Computed values

compound, space group, case, method, computed minimum vertical band gap [eV], experiment
tetragonal AlSiGeTaO8, I-4m2, +0.5% biaxial strain in the (001) plane, DFT (LDA), 4.096, -
wurtzite SiGe, P63mc, -, GW (G0W0@PBEsol), 1.056, -
trigonal W2SeTe3, P3m1, -0.8% biaxial strain in the (0001) plane, HSE06@PBE, 1.497, -
Mo2SSe3, -, sheet, HSE06@PBE, 2.114, -
MgZnO2, Cm, +4.5% uniaxial strain along [001], HSE06@PBE, 3.467, "MgZnO2 (alloy, P63mc): band gap = 4.5 eV (film)"
InGa3Se4, P3m1, +2.4% uniaxial strain along [11-20], HSE06+D3(BJ), 1.162, -
rhombohedral GaAlO3, R3m, -2% biaxial strain in the (0001) plane, PBE+D4, 2.792, "GaAlO3 (alloy, R-3c): band gap = 6.45 eV (film, XPS energy-loss onset)"
BIBO (BiB3O6), -, -, GW (G0W0@PBE), 6.313, -
Sc3Si2N3O4, I-4m2, at 5 GPa, DFT-PBEsol, 2.348, -
rhombohedral Cd2I3Cl, R-3m, +0.8% biaxial strain in the (0001) plane, HSE06@PBE, 2.724, -
monoclinic Pb2SSe, C2/m, -, DFT-PBEsol, 0.196, "PbS0.5Se0.5 (alloy, Fm-3m): band gap = 0.33 eV (300 K)"
3C-SiC, F-43m, "+3.6% uniaxial strain along [110], other dimensions held", DFT-HSE06, 5.603, "unstrained SiC (cubic, F-43m): smallest direct gap = 6.0 eV (300 K)"
CuAu-ordered InGaP2, P-4m2, -, GW (G0W0@PBE), 1.342, "Ga0.5In0.5P (alloy, F-43m): band gap = 1.9 eV (298 K, direct, random alloy (disordered Ga/In))"
orthorhombic AlB3N4, Imm2, at 2 GPa, PBE+D3, 2.667, -
monoclinic HfO2, P21/c, -, HSE06@PBE, 6.000, "smallest direct gap = 5.61 eV (monoclinic, powder, 300 K, diffuse reflectance)"
rhombohedral BiGaO3, R3c, -, HSE06@PBE, 4.611, -
hexagonal InGaSe2, P-6m2, -, HSE06@PBE, 1.133, -
HfNBr, -, "ultrathin sheet, +3% biaxial strain in its plane", DFT-PBEsol, 1.748, -
BaAg2SnSe4, I222, +3% uniaxial strain along [001], DFT-PBE, 0.417, -
rhombohedral Al3GaO6, R3, at 8 GPa, HSEsol, 7.088, "Al3GaO6 (alloy, R-3c): band gap = 7.88 eV (film, XPS energy-loss onset)"
monoclinic SnSiO4, C2, at 12 GPa, DFT-PBE, 1.992, -
rhombohedral Ba4HfO6, R-3c, +1.5% uniaxial strain along [0001], DFT-PBE, 3.173, -
monoclinic BiSbSe2Cl2, P2_1/m, -, DFT-PBE, 1.486, -
HfSnO4, P4/mmm, -, GW (G0W0@LDA), 2.234, -